When BiS2 in C2/m (+1.6% uniaxial strain along [100], other dimensions held) is calculated with SCAN, the computed band gap is 1.28 eV. In experiments on unstrained BiS2 (C2/m), the optical gap is 1.1 eV (at an unstated temperature, by UV-Vis-NIR spectroscopy).

We ran HSE06@PBE on PbCdO<sub>2</sub> in P4mm, no. 99 (on the lattice of PbZnO2) and found that its computed band gap is 2.00 eV.